Relaxed structures from a DFT study of interstitial Cr in PbS (Fm-3m)

They can include metastable forms and reference structures, such as a clean host or a free molecule. Learned potentials proposed many of the starting structures, and made any amorphous part.

A periodic cell (CrPb27S27, charge +4, atomic moments summing to 1.8 μB), relaxed in r2SCAN+rVV10:
55
Lattice="8.9129 0 -8.9129 0 8.9129 -8.9129 8.9129 8.9129 0" pbc="T T T"
Pb 14.852 17.819 -14.852
S 8.895 8.915 -14.841
S 12.015 12.148 -14.728
S 14.598 14.637 -14.604
Cr 13.353 13.267 -13.325
S 12.111 14.667 -12.107
S 14.74 12.134 -11.996
S 9.05 5.928 -11.901
S 11.902 8.812 -11.903
Pb 2.983 8.914 -11.891
Pb 8.924 8.898 -11.885
S 5.959 9.083 -11.873
Pb 5.954 11.894 -11.877
S 8.877 11.893 -11.88
Pb 8.913 14.877 -11.857
Pb 6.232 6.241 -11.609
Pb 11.614 11.57 -11.628
S 11.904 5.919 -9.047
S 5.943 11.893 -8.961
Pb 5.966 2.938 -8.87
S 8.918 2.972 -8.913
Pb 8.91 5.93 -8.906
Pb 0.002 8.913 -8.91
S 2.985 8.913 -8.937
Pb 5.941 8.893 -8.903
S 8.915 8.896 -8.916
Pb 11.889 8.893 -8.926
S 14.842 8.92 -8.893
Pb 8.907 11.879 -8.913
S 11.885 11.883 -8.884
S 8.921 14.831 -8.919
Pb 5.974 14.878 -8.913
Pb 11.857 14.873 -8.913
S 5.93 5.922 -8.788
Pb 11.61 6.222 -6.226
Pb 6.193 11.582 -6.204
S 2.825 6.078 -6.075
S 5.985 2.852 -5.987
Pb 8.861 2.937 -5.967
Pb 2.934 8.903 -5.98
S 11.871 9.079 -5.96
Pb 11.866 11.891 -5.962
Pb 8.909 14.876 -5.976
Pb 5.931 5.929 -5.935
S 8.78 5.921 -5.926
S 5.919 8.793 -5.92
Pb 8.898 8.892 -5.943
S 8.959 11.888 -5.939
Pb 0.043 2.943 -2.955
Pb 2.99 5.937 -2.99
S 8.938 8.921 -2.987
S 2.928 2.872 -2.936
Pb 5.977 8.904 -2.936
S 6.082 6.077 -2.831
Pb 2.95 2.939 -0.056

A periodic cell (CrPb27S27, charge +2, atomic moments summing to 3.3 μB), relaxed in r2SCAN+rVV10 with forces of up to 0.12 eV/Å left:
55
Lattice="8.9129 0 -8.9129 0 8.9129 -8.9129 8.9129 8.9129 0" pbc="T T T"
S 11.907 12.057 -14.883
S 8.92 8.903 -14.816
S 14.698 14.595 -14.668
Cr 13.282 13.187 -13.263
S 9.001 5.924 -11.865
Pb 8.873 8.881 -11.901
S 11.894 8.894 -11.854
S 14.902 12.068 -11.874
S 11.965 14.836 -11.937
Pb 8.918 14.862 -11.872
S 5.968 9.049 -11.843
S 8.935 11.863 -11.836
Pb 6.121 6.16 -11.688
Pb 11.618 11.608 -11.638
S 11.897 5.925 -8.983
S 5.944 11.881 -8.952
S 8.913 2.974 -8.886
Pb 8.889 5.917 -8.897
Pb 14.84 5.94 -8.916
S 2.989 8.9 -8.9
Pb 5.901 8.89 -8.915
S 8.923 8.901 -8.879
Pb 11.847 8.864 -8.912
S 14.865 8.904 -8.874
Pb 17.791 8.897 -8.92
Pb 8.872 11.866 -8.895
S 11.868 11.86 -8.927
Pb 14.85 11.86 -8.903
S 8.92 14.847 -8.895
Pb 11.845 14.859 -8.947
S 5.95 5.926 -8.805
Pb 11.675 6.13 -6.14
Pb 6.112 11.632 -6.144
Pb 8.884 2.943 -5.963
S 2.883 6.026 -5.975
Pb 2.916 8.895 -5.988
Pb 8.868 8.87 -5.951
Pb 14.821 8.899 -5.951
Pb 8.892 14.844 -5.956
S 5.957 2.839 -5.937
Pb 2.96 2.986 -5.937
Pb 5.899 5.878 -5.925
S 8.82 5.923 -5.916
S 5.941 8.747 -5.902
S 11.889 9.041 -5.929
S 8.961 11.878 -5.914
S 3.007 2.984 -2.993
Pb 5.904 2.987 -2.993
Pb 2.98 5.91 -3.001
Pb 5.938 8.903 -2.965
Pb 11.86 8.891 -2.991
Pb 8.917 11.869 -2.97
S 6.003 6.033 -2.862
S 8.94 8.895 -2.943
Pb 2.94 2.958 -0.028

A periodic cell (CrPb27S27), relaxed in r2SCAN+rVV10 with forces of up to 0.10 eV/Å left:
55
Lattice="8.9129 0 -8.9129 0 8.9129 -8.9129 8.9129 8.9129 0" pbc="T T T"
S 8.921 8.885 -14.854
Pb 17.772 14.827 -14.862
S 12.078 12.024 -14.767
Pb 14.829 17.726 -14.85
S 14.621 14.608 -14.654
Cr 12.985 13.707 -13.044
S 14.716 12.07 -12.093
S 9.119 5.961 -11.93
Pb 8.91 8.903 -11.909
S 11.978 8.865 -11.942
S 6.002 9.002 -11.913
S 8.822 11.891 -11.902
Pb 17.81 11.898 -11.908
Pb 11.716 11.671 -11.756
S 11.937 15.117 -11.824
Pb 6.165 6.01 -11.645
S 12.02 5.951 -9.054
S 5.977 11.841 -9.061
S 9.015 14.784 -8.956
Pb 8.945 17.8 -8.952
S 8.946 2.939 -8.93
Pb 8.896 5.928 -8.914
S 3.006 8.903 -8.95
Pb 5.948 8.896 -8.903
S 8.927 8.86 -8.907
Pb 11.907 8.906 -8.924
S 14.874 8.889 -8.919
Pb 8.922 11.849 -8.928
Pb 14.879 11.83 -8.906
Pb 3 11.883 -8.894
S 11.917 11.883 -8.856
Pb 5.966 14.828 -8.873
Pb 2.969 5.916 -8.838
S 6.006 5.901 -8.76
Pb 11.571 5.993 -6.173
S 6.066 2.766 -6.075
Pb 8.888 2.913 -5.976
Pb 2.971 2.982 -5.953
S 2.796 6.054 -6.002
Pb 2.968 8.936 -5.983
Pb 8.876 8.902 -5.964
S 11.907 8.965 -5.977
Pb 6.015 11.819 -6.02
S 9.063 11.846 -5.964
Pb 5.862 5.877 -5.891
S 8.705 5.905 -5.949
S 5.94 8.734 -5.945
Pb 2.965 0.138 -2.988
Pb 5.938 2.993 -2.986
Pb 3.031 5.925 -3.026
Pb 8.863 5.922 -3.002
Pb 5.975 8.941 -2.98
S 8.983 8.919 -2.995
S 2.895 3.01 -2.917
S 6.07 6.08 -2.813

A periodic cell (CrPb27S27, atomic moments summing to 3.5 μB), relaxed in r2SCAN+rVV10 with forces of up to 0.11 eV/Å left:
55
Lattice="8.9129 0 -8.9129 0 8.9129 -8.9129 8.9129 8.9129 0" pbc="T T T"
Pb 11.869 8.916 -14.868
Pb 8.916 11.862 -14.861
Pb 14.842 17.793 -14.864
S 8.918 8.904 -14.85
S 11.926 11.961 -14.815
S 14.837 14.801 -14.808
Cr 13.347 13.461 -13.371
S 9.017 5.927 -11.894
Pb 8.913 8.908 -11.907
S 11.883 8.852 -11.872
Pb 14.85 8.92 -11.886
S 5.955 9.017 -11.876
S 8.849 11.859 -11.883
S 14.811 11.975 -11.93
S 11.931 14.823 -11.897
Pb 8.915 14.856 -11.872
Pb 11.875 17.797 -11.898
Pb 6.16 6.136 -11.664
Pb 11.702 11.712 -11.697
S 11.903 5.929 -9.001
S 5.946 11.854 -8.976
S 8.908 2.969 -8.91
Pb 8.906 5.927 -8.921
S 2.978 8.904 -8.902
Pb 5.917 8.901 -8.919
S 8.921 8.924 -8.901
Pb 11.889 8.907 -8.934
S 14.868 8.905 -8.908
Pb 2.96 11.864 -8.912
Pb 8.92 11.891 -8.92
Pb 14.86 11.864 -8.922
Pb 5.955 14.861 -8.917
S 8.916 14.86 -8.909
Pb 11.868 14.852 -8.924
S 5.936 5.922 -8.812
S 11.883 11.857 -8.844
Pb 11.647 6.127 -6.175
Pb 6.12 11.718 -6.113
S 5.976 2.909 -5.973
S 2.938 5.999 -5.978
Pb 8.908 14.855 -5.96
Pb 2.999 3.002 -5.921
Pb 5.903 5.909 -5.911
S 8.823 5.923 -5.928
S 5.955 8.841 -5.944
Pb 8.898 8.898 -5.934
S 11.883 9.006 -5.949
S 8.984 11.852 -5.948
Pb 5.918 3.004 -2.998
Pb 3.006 5.912 -3.012
S 8.914 8.905 -2.961
Pb 8.907 11.864 -2.959
S 2.944 2.923 -2.943
S 5.996 6.005 -2.923
Pb 8.906 8.901 -0.011

A periodic cell (CrPb27S27, charge +1, atomic moments summing to 3.9 μB), relaxed in r2SCAN+rVV10:
55
Lattice="8.9129 0 -8.9129 0 8.9129 -8.9129 8.9129 8.9129 0" pbc="T T T"
Pb 11.859 11.857 -17.818
Pb 14.843 14.846 -17.82
Pb 11.849 8.91 -14.868
Pb 8.899 11.857 -14.858
Pb 17.803 14.843 -14.861
S 8.919 8.895 -14.826
S 11.924 11.94 -14.797
S 14.826 14.789 -14.801
Cr 13.366 13.393 -13.358
S 8.981 5.924 -11.857
S 11.882 8.82 -11.851
Pb 8.888 8.904 -11.893
Pb 14.832 8.921 -11.885
S 5.951 8.998 -11.852
S 8.84 11.859 -11.861
S 14.816 11.947 -11.902
Pb 17.799 11.862 -11.879
Pb 8.898 14.847 -11.874
S 11.925 14.786 -11.895
Pb 6.129 6.133 -11.678
Pb 11.678 11.689 -11.695
S 11.883 5.926 -8.968
S 5.944 11.858 -8.964
S 8.911 2.963 -8.895
Pb 8.893 5.922 -8.911
S 2.979 8.894 -8.885
Pb 5.907 8.903 -8.914
S 8.92 8.897 -8.884
Pb 11.855 8.896 -8.92
S 14.861 8.892 -8.89
Pb 17.798 8.9 -8.919
Pb 8.893 11.861 -8.912
Pb 14.839 11.862 -8.92
S 8.913 14.842 -8.891
Pb 11.856 14.841 -8.916
S 5.948 5.924 -8.825
S 11.878 11.861 -8.833
Pb 11.668 6.112 -6.134
Pb 6.109 11.688 -6.127
S 5.97 2.91 -5.953
S 2.933 5.988 -5.956
Pb 14.827 8.887 -5.951
Pb 2.976 2.989 -5.916
Pb 5.891 5.896 -5.916
S 8.834 5.926 -5.923
S 5.954 8.819 -5.922
Pb 8.882 8.896 -5.947
S 11.885 8.99 -5.92
S 8.973 11.862 -5.927
Pb 5.895 2.992 -2.996
Pb 2.976 5.895 -2.998
Pb 11.852 8.885 -2.977
S 2.938 2.909 -2.922
S 5.976 5.996 -2.917
S 8.915 8.893 -2.944

A periodic cell (CrPb27S27, charge +3, atomic moments summing to 2.6 μB), relaxed in r2SCAN+rVV10 with forces of up to 0.13 eV/Å left:
55
Lattice="8.9129 0 -8.9129 0 8.9129 -8.9129 8.9129 8.9129 0" pbc="T T T"
S 11.832 12.17 -14.906
S 8.883 8.914 -14.846
S 14.624 14.651 -14.624
Cr 13.37 13.075 -13.367
S 12.121 14.654 -12.111
S 9.05 5.931 -11.898
Pb 8.912 8.879 -11.885
S 11.903 8.851 -11.894
S 5.964 9.105 -11.861
S 8.97 11.877 -11.87
Pb 8.931 14.867 -11.861
Pb 14.901 8.918 -11.838
S 14.909 12.171 -11.829
Pb 6.159 6.193 -11.672
Pb 11.647 11.596 -11.654
S 11.904 5.921 -9.044
S 11.874 11.866 -8.969
Pb 5.951 2.963 -8.887
S 8.915 2.977 -8.911
Pb 8.916 5.933 -8.914
S 2.982 8.91 -8.943
Pb 5.941 8.879 -8.915
S 8.917 8.9 -8.91
Pb 11.877 8.877 -8.924
S 14.852 8.916 -8.873
S 5.955 11.875 -8.856
Pb 8.912 11.865 -8.916
S 8.915 14.844 -8.912
Pb 5.966 14.867 -8.899
Pb 11.861 14.862 -8.932
Pb 8.912 17.814 -8.917
S 5.93 5.927 -8.78
Pb 11.669 6.184 -6.157
Pb 6.169 11.595 -6.175
S 2.848 6.073 -6.06
Pb 8.88 2.961 -5.956
Pb 2.917 8.915 -5.996
S 11.867 9.102 -5.958
S 8.857 11.872 -5.952
Pb 8.899 14.868 -5.969
Pb 5.921 0.006 -5.927
S 5.891 2.905 -5.891
Pb 2.981 2.992 -5.934
Pb 5.919 5.921 -5.924
S 8.778 5.924 -5.925
S 5.929 8.844 -5.924
Pb 8.905 8.876 -5.95
S 3.022 2.909 -3.021
Pb 0.024 2.965 -2.962
Pb 5.926 2.992 -2.989
Pb 2.992 5.923 -2.997
S 8.951 8.919 -2.975
Pb 11.902 8.914 -2.995
S 6.068 6.076 -2.848
Pb 2.955 2.963 -0.032

A periodic cell (CrPb27S27, charge +4, atomic moments summing to 1.8 μB), relaxed in r2SCAN+rVV10 with forces of up to 0.22 eV/Å left:
55
Lattice="8.9129 0 -8.9129 0 8.9129 -8.9129 8.9129 8.9129 0" pbc="T T T"
Pb 5.976 8.942 -14.851
S 8.93 8.899 -14.877
S 11.888 11.893 -14.89
S 14.847 14.88 -14.903
Pb 8.896 5.944 -14.835
Pb 11.854 8.935 -14.846
Pb 8.919 11.897 -14.846
Pb 14.861 11.869 -14.825
Pb 15.103 14.58 -12.136
S 11.718 9.045 -11.998
Pb 11.881 5.949 -11.886
S 8.959 5.955 -11.873
Pb 8.906 8.946 -11.913
S 14.82 11.747 -11.864
S 8.889 11.9 -11.879
Pb 11.861 11.888 -11.914
Pb 17.818 11.866 -11.871
S 11.957 15.102 -11.781
S 5.626 8.629 -11.587
Cr 4.339 7.244 -10.282
S 3.171 8.74 -9.114
S 5.835 6.183 -8.992
Pb 8.904 0.033 -8.884
Pb 5.99 2.968 -8.87
S 8.936 2.993 -8.931
Pb 11.898 2.999 -8.914
Pb 8.958 5.928 -8.893
S 11.854 5.87 -8.897
Pb 14.856 5.961 -8.905
S 9.052 8.908 -8.939
Pb 11.907 8.918 -8.925
S 11.889 11.82 -8.929
Pb 8.914 11.867 -8.897
S 5.942 12.062 -8.911
S 8.899 14.866 -8.902
S 14.975 9.049 -8.748
Pb 6.224 9.199 -8.68
Pb 11.584 14.531 -8.612
S 11.907 8.902 -6.079
Pb 11.873 5.933 -5.992
S 8.907 11.873 -5.954
Pb 2.981 2.959 -5.928
S 5.925 2.989 -5.934
S 2.957 5.938 -5.935
Pb 5.966 5.91 -5.884
S 8.917 5.948 -5.943
Pb 8.905 8.91 -5.92
S 5.931 8.904 -5.815
Pb 11.639 9.204 -3.252
Pb 5.942 2.978 -2.963
S 2.949 3.143 -2.985
S 5.966 5.801 -3
Pb 8.85 5.922 -2.992
Pb 5.943 8.899 -2.957
S 8.778 8.899 -2.965

A periodic cell (CrPb64S64, charge +2, atomic moments summing to 3.3 μB), relaxed in r2SCAN+rVV10:
129
Lattice="-11.8838 0 11.8838 0 11.8838 11.8838 -11.8838 11.8838 0" pbc="T T T"
S -5.952 5.94 2.948
S -8.932 8.926 2.943
S -2.99 2.972 2.968
Pb -0.021 2.974 2.963
Pb -8.931 5.948 3.01
Pb -2.989 5.932 2.963
Pb -5.971 8.902 2.991
S -11.903 11.886 2.966
Pb -8.947 11.887 2.961
S -5.965 2.897 5.947
Pb -8.934 2.994 5.939
Pb -2.982 2.965 5.92
Pb -11.879 5.945 5.935
Pb -5.951 5.948 5.922
S -2.965 5.943 5.933
S -8.9 5.968 5.902
S -11.981 8.916 5.942
Pb -8.932 8.922 5.927
Pb -3.013 8.907 5.946
S -14.875 11.884 5.947
Pb -11.917 11.893 5.92
S -8.931 11.908 5.931
S -11.897 14.863 5.939
S -6.008 8.875 5.988
Pb -5.974 11.864 5.952
S -8.928 2.999 8.907
Pb -5.967 2.997 8.908
S -11.864 5.945 8.909
Pb -8.94 5.939 8.913
Pb -3.033 5.947 8.903
S -5.921 5.97 8.882
S -14.789 8.938 8.918
Pb -11.879 8.906 8.906
S -8.905 8.949 8.885
Pb -5.952 8.929 8.906
S -2.96 8.922 8.914
Pb -8.922 11.84 8.9
Pb -14.837 11.919 8.907
S -11.884 11.875 8.906
S -5.951 11.907 8.914
Pb -2.987 11.889 8.921
S -17.822 11.969 8.917
Pb -11.962 14.794 8.913
S -14.883 14.871 8.906
S -8.954 14.874 8.931
S -11.879 17.807 8.932
Pb -17.634 9.129 9.123
Pb -9.188 17.566 9.166
S -8.93 5.947 11.848
S -11.902 2.974 11.88
Pb -8.947 2.971 11.879
S -14.886 5.946 11.865
Pb -11.905 5.93 11.879
Pb -5.963 5.944 11.854
Pb -14.836 8.911 11.928
S -11.899 8.912 11.877
Pb -8.931 8.909 11.856
Pb -2.982 8.931 11.89
S -20.81 11.875 11.868
Pb -17.844 11.923 11.927
S -14.872 11.886 11.881
Pb -11.918 11.891 11.893
S -8.928 11.878 11.866
Pb -5.944 11.893 11.889
S -2.986 11.886 11.884
Pb -0.02 11.888 11.876
Pb -14.868 14.845 11.893
Pb -8.937 14.795 11.939
S -17.849 14.859 11.88
S -11.906 14.851 11.884
S -5.961 14.865 11.878
Pb -2.988 14.857 11.878
S -14.882 17.834 11.863
Pb -11.959 17.821 11.94
S -8.951 17.806 11.858
S -11.897 20.799 11.874
S -17.839 8.923 11.982
S -5.96 8.912 11.963
Pb -8.928 5.948 14.833
Pb -11.954 8.914 14.812
S -8.937 8.934 14.773
Pb -5.972 8.911 14.841
Pb -14.868 11.888 14.845
Pb -8.929 11.918 14.814
Pb -17.846 14.81 14.81
Pb -11.918 14.845 14.843
Pb -5.946 14.849 14.842
S -17.821 17.823 14.776
Pb -14.832 17.828 14.811
Pb -11.914 20.808 14.842
S -11.882 5.947 14.869
S -14.879 8.911 14.857
S -17.849 11.879 14.859
S -11.901 11.887 14.851
S -5.966 11.881 14.859
Pb -3.002 11.878 14.857
S -20.813 14.871 14.865
S -14.875 14.855 14.854
S -8.929 14.871 14.86
S -11.883 17.83 14.862
S -14.878 20.793 14.855
Pb -9.141 9.126 17.615
Pb -17.633 17.61 17.61
Pb -11.895 5.945 17.804
S -11.997 8.918 17.819
S -14.874 11.883 17.827
Pb -11.951 11.92 17.821
Pb -5.978 11.89 17.831
S -8.934 11.964 17.803
S -17.842 14.77 17.817
Pb -14.836 14.809 17.823
Pb -20.811 14.866 17.808
S -11.903 14.858 17.826
S -14.797 17.821 17.801
S -20.747 17.898 17.799
Pb -14.864 20.787 17.832
S -18.048 20.592 18.031
Cr -19.443 19.188 19.432
S -17.818 17.893 20.734
S -20.747 20.813 20.728
Pb -11.892 8.93 20.79
S -11.886 11.872 20.79
Pb -8.926 11.896 20.782
Pb -17.829 14.864 20.787
S -14.883 14.871 20.792
Pb -11.905 14.852 20.806
Pb -14.858 17.833 20.787
Pb -17.827 17.832 23.754
Pb -20.813 20.808 23.753

A periodic cell (CrPb64S64, charge +1, atomic moments summing to 3.9 μB), relaxed in r2SCAN+rVV10:
129
Lattice="-11.8838 0 11.8838 0 11.8838 11.8838 -11.8838 11.8838 0" pbc="T T T"
S -2.978 2.973 2.966
S -5.942 5.941 2.954
Pb -2.976 5.935 2.966
Pb -8.913 5.954 2.991
S -8.92 8.919 2.954
Pb -5.958 8.906 2.994
S -11.891 11.886 2.965
Pb -8.928 11.889 2.962
Pb -8.912 2.996 5.944
S -5.945 2.961 5.938
Pb -2.976 2.972 5.926
Pb -5.947 5.945 5.936
S -2.957 5.941 5.934
Pb -11.864 5.954 5.943
S -11.902 8.919 5.935
Pb -8.919 8.917 5.936
Pb -3.001 8.905 5.946
S -14.864 11.882 5.936
Pb -11.894 11.889 5.927
S -8.919 11.906 5.937
Pb -5.961 11.861 5.946
S -11.884 14.864 5.937
S -8.898 5.961 5.958
S -5.961 8.901 5.957
S -8.919 2.96 8.911
Pb -5.958 3 8.898
S -11.902 5.941 8.914
Pb -8.92 5.946 8.909
S -5.962 5.962 8.893
Pb -3.001 5.954 8.9
S -14.791 8.928 8.922
Pb -11.863 8.907 8.898
S -8.898 8.901 8.894
Pb -5.947 8.918 8.909
S -2.957 8.919 8.914
Pb -14.824 11.924 8.903
S -11.885 11.883 8.907
Pb -8.91 11.861 8.896
S -5.945 11.906 8.911
Pb -2.974 11.888 8.916
S -17.82 11.955 8.92
Pb -11.927 14.823 8.903
S -8.928 14.793 8.919
S -14.863 14.861 8.906
S -11.952 17.816 8.923
Pb -17.627 9.119 9.113
Pb -9.117 17.63 9.105
S -11.89 2.973 11.878
Pb -8.93 2.972 11.88
S -14.867 5.944 11.872
Pb -11.89 5.935 11.88
S -8.921 5.941 11.898
Pb -5.956 5.954 11.854
S -17.818 8.928 11.949
Pb -14.824 8.911 11.916
S -11.884 8.913 11.877
Pb -8.91 8.906 11.854
S -5.942 8.919 11.897
Pb -2.975 8.924 11.881
S -20.804 11.882 11.875
Pb -17.837 11.924 11.916
S -14.861 11.888 11.88
Pb -11.895 11.889 11.883
S -8.918 11.884 11.877
Pb -5.94 11.888 11.882
S -2.978 11.886 11.878
Pb -8.918 14.822 11.913
S -17.834 14.861 11.877
Pb -14.86 14.855 11.88
S -11.892 14.854 11.88
S -5.949 14.864 11.875
S -14.865 17.831 11.875
Pb -11.925 17.83 11.913
S -8.93 17.817 11.945
S -11.883 20.799 11.874
Pb -11.926 8.912 14.814
S -8.929 8.926 14.787
Pb -14.857 11.889 14.845
S -11.892 11.888 14.848
Pb -8.918 11.92 14.812
Pb -17.837 14.822 14.812
S -14.861 14.855 14.848
Pb -11.895 14.852 14.846
Pb -5.94 14.856 14.848
S -17.817 17.816 14.787
Pb -14.827 17.831 14.814
Pb -11.893 20.806 14.847
Pb -11.888 2.977 14.852
S -11.878 5.944 14.862
Pb -8.919 5.946 14.864
S -14.863 8.913 14.855
Pb -5.95 8.914 14.866
S -17.832 11.882 14.855
S -5.949 11.88 14.858
Pb -2.982 11.883 14.851
S -20.803 14.864 14.856
S -8.918 14.861 14.853
S -11.882 17.828 14.857
S -14.865 20.799 14.857
Pb -9.121 9.113 17.619
Pb -17.633 17.628 17.62
Pb -11.876 5.946 17.821
S -11.953 8.926 17.811
S -14.863 11.884 17.822
Pb -11.928 11.92 17.822
Pb -5.953 11.87 17.822
S -8.928 11.952 17.812
S -17.821 14.792 17.811
Pb -14.826 14.821 17.822
Pb -20.803 14.873 17.821
S -11.887 14.861 17.822
S -14.794 17.817 17.809
Pb -14.877 20.798 17.822
S -20.757 17.873 17.866
S -17.866 20.764 17.862
Cr -19.31 19.323 19.309
Pb -11.874 8.914 20.789
S -11.882 11.879 20.791
Pb -8.917 11.87 20.787
Pb -17.835 14.875 20.789
S -14.864 14.864 20.791
Pb -11.893 14.855 20.8
Pb -14.876 17.831 20.791
S -17.869 17.872 20.754
S -20.758 20.762 20.756
Pb -17.832 17.831 23.747
Pb -20.802 20.798 23.747
Pb -11.89 11.883 23.758
Pb -14.866 14.86 23.759

A periodic cell (CrPb64S64, charge +3, atomic moments summing to 2.6 μB), relaxed in r2SCAN+rVV10:
129
Lattice="-11.8838 0 11.8838 0 11.8838 11.8838 -11.8838 11.8838 0" pbc="T T T"
Pb -5.936 5.964 0.037
Pb -8.906 8.925 0.017
S -8.915 8.923 2.888
Pb -2.97 0.006 2.968
Pb -5.926 2.972 2.962
S -2.974 2.977 2.972
Pb -8.922 5.95 3.006
Pb -2.969 5.934 2.967
S -5.939 5.954 2.999
Pb -11.9 8.945 2.955
Pb -5.946 8.923 2.988
S -11.888 11.895 2.967
S -5.947 2.912 5.944
Pb -8.918 3.011 5.936
Pb -2.964 2.972 5.924
Pb -5.931 5.949 5.929
Pb -11.848 5.95 5.932
S -8.935 6.017 5.919
S -3 5.955 5.938
Pb -0.038 5.964 5.934
Pb -14.838 8.925 5.949
S -11.966 8.923 5.939
Pb -8.922 8.938 5.933
Pb -2.989 8.922 5.945
S -14.871 11.891 5.946
Pb -11.903 11.901 5.92
Pb -5.943 11.855 5.941
S -8.925 11.954 5.93
Pb -8.926 14.846 5.929
S -11.879 14.872 5.942
Pb -5.955 0.056 5.953
S -6.003 8.895 6.002
Pb -8.902 0.057 8.9
S -8.91 2.913 8.909
Pb -11.893 2.971 8.928
Pb -5.938 3.012 8.917
Pb -14.817 5.964 8.919
S -11.856 5.954 8.916
Pb -8.926 5.951 8.924
S -5.921 6.019 8.933
Pb -3.008 5.95 8.921
S -14.756 8.932 8.911
Pb -11.867 8.923 8.908
S -8.853 8.897 8.853
Pb -5.933 8.939 8.921
S -2.889 8.923 8.914
Pb -14.808 11.935 8.911
S -11.873 11.888 8.906
Pb -8.914 11.856 8.912
S -17.816 12.024 8.923
S -5.931 11.956 8.925
Pb -11.944 14.794 8.914
S -8.925 14.811 8.925
Pb -5.929 14.846 8.927
S -14.859 14.875 8.908
S -11.888 17.82 8.938
Pb -17.62 9.176 9.119
Pb -9.177 17.564 9.177
Pb -5.933 5.95 11.846
Pb -11.886 0.006 11.884
Pb -14.852 2.976 11.887
S -11.883 2.977 11.881
Pb -8.93 2.972 11.89
Pb -11.887 5.934 11.886
S -14.874 5.956 11.865
S -8.917 5.955 11.855
Pb -14.811 8.925 11.928
S -11.883 8.915 11.882
Pb -8.91 8.923 11.866
Pb -2.956 8.945 11.898
S -20.793 11.89 11.867
Pb -17.827 11.934 11.929
S -14.851 11.896 11.887
Pb -11.893 11.893 11.891
S -8.907 11.888 11.872
Pb -5.921 11.901 11.901
S -2.968 11.896 11.886
Pb -14.845 14.85 11.893
Pb -8.915 14.794 11.943
S -17.831 14.875 11.88
S -11.887 14.859 11.886
S -5.944 14.872 11.878
S -14.868 17.841 11.87
Pb -11.942 17.831 11.942
S -8.938 17.82 11.887
S -11.883 20.801 11.882
S -17.828 8.931 11.983
S -5.941 8.923 11.966
Pb -11.889 2.975 14.849
Pb -8.92 5.965 14.816
Pb -11.929 8.925 14.809
S -8.912 8.932 14.755
Pb -5.95 8.926 14.837
Pb -20.819 11.9 14.835
Pb -14.846 11.893 14.845
Pb -8.913 11.934 14.806
Pb -17.825 14.795 14.795
Pb -11.894 14.85 14.844
S -17.8 17.82 14.849
Pb -14.796 17.831 14.795
S -11.866 5.956 14.873
S -14.856 8.915 14.855
S -17.832 11.888 14.865
S -11.888 11.896 14.85
S -5.946 11.891 14.87
S -20.797 14.872 14.86
S -14.852 14.86 14.851
S -8.909 14.875 14.857
S -11.87 17.84 14.867
S -14.857 20.801 14.856
Pb -9.12 9.176 17.619
Pb -17.562 17.564 17.561
S -11.984 8.932 17.827
S -14.866 11.888 17.832
Pb -11.932 11.934 17.825
S -8.924 12.023 17.815
S -17.814 14.809 17.814
Pb -14.796 14.794 17.824
S -11.881 14.875 17.83
S -14.85 17.82 17.8
S -20.804 18.021 17.817
S -18.043 20.597 18.043
Cr -19.312 19.041 19.314
S -20.581 20.598 20.581
Pb -11.902 8.925 20.788
Pb -14.837 11.901 20.817
S -11.869 11.89 20.792
S -14.861 14.872 20.795
S -17.816 18.02 20.806

A periodic cell (CrPb27S27, charge +4, net moment 2 μB), relaxed in HSE06:
55
Lattice="8.9129 0 -8.9129 0 8.9129 -8.9129 8.9129 8.9129 0" pbc="T T T"
S 8.898 8.917 -14.847
S 12.028 12.161 -14.719
S 14.583 14.623 -14.589
Cr 13.348 13.27 -13.327
S 12.125 14.661 -12.118
S 14.728 12.147 -12.01
S 9.05 5.925 -11.898
S 11.902 8.805 -11.898
Pb 8.923 8.893 -11.883
S 5.954 9.086 -11.875
Pb 5.955 11.882 -11.871
S 8.866 11.89 -11.876
Pb 6.227 6.233 -11.618
Pb 11.609 11.573 -11.62
S 11.902 5.918 -9.046
S 5.946 11.891 -8.971
Pb 5.964 2.933 -8.852
S 8.916 2.97 -8.912
Pb 8.913 5.931 -8.909
Pb 2.937 5.969 -8.89
S 2.982 8.915 -8.935
Pb 5.941 8.895 -8.9
S 8.914 8.894 -8.915
Pb 11.885 8.89 -8.92
S 14.846 8.923 -8.899
Pb 8.907 11.869 -8.913
S 11.881 11.879 -8.871
S 8.92 14.832 -8.918
S 5.935 5.924 -8.786
Pb 11.617 6.222 -6.221
Pb 6.202 11.585 -6.208
S 2.822 6.089 -6.076
S 5.994 2.84 -5.994
Pb 8.844 2.933 -5.97
Pb 0.019 5.969 -5.978
Pb 2.932 8.894 -5.987
S 11.874 9.082 -5.955
Pb 11.86 11.874 -5.964
Pb 5.943 0.013 -5.948
Pb 5.946 5.938 -5.948
S 8.78 5.921 -5.932
S 5.925 8.788 -5.924
Pb 8.902 8.892 -5.942
S 8.97 11.885 -5.943
Pb 2.971 0.024 -2.975
Pb 0.065 2.937 -2.957
Pb 2.973 5.939 -2.972
S 8.933 8.923 -2.984
S 2.924 2.861 -2.929
Pb 8.892 5.976 -2.938
Pb 5.987 8.895 -2.934
S 6.082 6.089 -2.826
Pb 2.948 2.936 -0.077
Pb 0.003 0.006 -0.004
Pb 5.977 5.972 -0.023
